According to hybrid DFT (HSE06), AuTi$_2$C [#194] has a theoretical bandgap of 0.00 eV.
Experiment gives Cd0.25Zn0.75S (alloy, P63mc) a band gap of 3.2 eV (film, optical absorption). According to B3LYP, ordered Cd$_{0.25}$Zn$_{0.75}$S [#38] has a theoretical bandgap of 3.11 eV.
According to DFT-PBEsol, LaLuAg2Cu2Zn6 [Imm2] (-0.8% biaxial strain in the (010) plane) has a lowest zone-center optical phonon frequency (negative if imaginary) of 55.15 cm^-1.
According to DFT (r2SCAN), CoRuVSi$_3$ [#160] (remark: without LO-TO splitting) has a maximum zone-center phonon frequency (no LO-TO splitting) of 380 cm^-1.
According to DFT-PBEsol, SnZrTiWS$_8$ [#2] has a formation enthalpy of -0.95 eV per atom.
At the MS1 level, MgSnSeTe [#186] shows a theoretical bandgap of 0.90 eV.
According to rVV10, Hf2TiSe3Te3 [P3m1] (at 1 GPa) has an electronic density of states near the Fermi level (within about 0.2 eV) of 0.310 states/eV per atom.
At the DFT (LDA) level, GaBa$_2$ [#139] (remark: without LO-TO splitting) shows a maximum zone-center phonon frequency (no LO-TO splitting) of 110 cm^-1.
According to DFT-PBEsol, YbCs$_2$Cl$_4$ [#139] (pressure: 3 GPa) (remark: without LO-TO splitting) has a maximum zone-center phonon frequency (no LO-TO splitting) of 308 cm^-1.
According to DFT-PBEsol, Al$_4$Cu$_4$Mo$_3$V [#107] (pressure: 16 GPa) has an average volume per atom of 12.6 Å³/atom.
According to DFT (r2SCAN), PtSn2 [Pnnm] has a theoretical density of 10.26 g/cm3, a mean nearest-neighbour (NN) spacing of 2.693 Å, a unit cell dimension a of 6.150 Å, a lattice constant b of 6.516 Å, a lattice parameter c of 3.494 Å and a Sn-site bond length averaged over the 6 nearest neighbours of 3.004 Å.
According to WC, LiH (lithium hydride) [#160] has a theoretical direct band gap of 3.113 eV.